Compound & Space group & Case & Functional & Remark & Cell volume per atom [A^3/atom] & lab value \\
\hline
CdLi$_{2}$SiS$_{3}$Te & Cm, monoclinic & - & PET-MAD-S 1.6 (machine-learned potential) & - & 23 & - \\
Sn3CdS2Se2 & R-3m & - & MACE-MPA-0 (machine-learned potential) & - & 25 & - \\
Al$_{4}$Au$_{2}$PtPdCa$_{2}$ & Amm2, orthorhombic & - & HSE06 & - & 20 & - \\
Cu$_{7}$AgO$_{4}$ & C2/m, monoclinic & - & r²SCAN & - & 13 & - \\
L12 Al$_{3}$Pu & - & under biaxial strain of +3% in the (001) plane & r²SCAN & - & 20 & - \\
PbCs$_{2}$Cl$_{4}$ & C2/m, monoclinic & - & r²SCAN & - & 35 & - \\
NbZrSr$_{2}$O$_{6}$ & C2/m, monoclinic & - & PBEsol & - & 13 & - \\
Mg$_{3}$Be$_{2}$Se$_{2}$Te$_{3}$ & R3m, rhombohedral & under biaxial strain of +1% in the (0001) plane & PBEsol & - & 26 & - \\
AlCu$_{2}$Ti & P4/mmm, tetragonal & - & PBEsol & - & 13 & AlCu2Ti (Fm-3m): volume 13.66 Å³/atom (diffraction) \\
MAX-phase niobium gallium carbide & - & under uniaxial strain of +2.4% in the [11-20] direction & r²SCAN & - & 15 & - \\
Al$_{6}$Ru$_{2}$Mo & Fmmm, orthorhombic & - & SevenNet-l3i5 (machine-learned potential) & - & 14 & - \\
NiVLa$_{2}$O$_{6}$ & R-3, rhombohedral & - & PBEsol & not the ground state & 12 & - \\
Bi$_{2}$Sr$_{5}$OTe & P4/mmm, tetragonal & - & r²SCAN & - & 34 & - \\
barium vanadium sulfide & Pm-3m, cubic & - & PET-OMat-S (machine-learned potential) & - & 21 & BaVS3 (P63/mmc): volume 21.97 Å³/atom (diffraction) \\
Pd$_{5}$Co & R32, rhombohedral & 6 GPa & PET-OMat-S (machine-learned potential) & - & 14 & - \\
Mn2IrO4 & Imma & Imma order with 46% unlike pairs & r²SCAN & not the ground state & 11 & - \\
TaGe & Fm-3m & - & TPSS & - & 18 & - \\
Ni$_{2}$Ca$_{2}$O$_{5}$ & P4/mmm, tetragonal & - & HSE06 & - & 11 & - \\
Ti2NbHfSi4 & Pmmm & - & PBEsol & - & 15 & - \\
Pt$_{5}$Co$_{6}$Ir & Cmmm, orthorhombic & - & PBEsol & - & 13 & - \\
ordered GeSe$_{0.5}$Te$_{0.5}$ & Cm, monoclinic & - & HSE06 & - & 25 & - \\
PtPd$_{2}$Y$_{3}$Li$_{3}$Si$_{3}$ & Cm, monoclinic & Cm ordered phase & SOGGA11 & - & 17 & - \\
Ag$_{2}$CoSc$_{3}$ & Cmmm, orthorhombic & under biaxial strain of +2.4% in the (001) plane & HISS & - & 19 & - \\
UGeSe & I4/mmm, tetragonal & - & r²SCAN & doubtful & 23 & volume 21.87 Å³/atom (diffraction) \\
HgMn$_{4}$O$_{5}$ & I4/m, tetragonal & - & SevenNet-0 (machine-learned potential) & - & 12 & - \\
MgAgSc$_{2}$ & Cmcm, orthorhombic & - & PBEsol & - & 21 & - \\
Hg5SSeTe3 & R3m & (0001) biaxial strain, ε = -1.6% & PBEsol & - & 31 & - \\
FeCuCl$_{3}$Br & P1, triclinic & - & PBEsol & - & 26 & - \\
C4H2N4S4 & C2/c & - & r2SCAN+D3(BJ)-ATM & - & 14 & volume 15.05 Å³/atom (291 K, diffraction) \\
Ti3O & R32 & at 6 GPa & PBEsol & - & 13 & Ti3O (P-31c) at ambient pressure: volume 13.72 Å³/atom (diffraction) \\
Al$_{6}$AuCuLa$_{6}$Si$_{4}$ & P-62m, hexagonal & - & PET-MAD-S 1.6 (machine-learned potential) & - & 23 & - \\
SnAu$_{3}$ & Fm-3m, cubic & - & LDA & - & 18 & - \\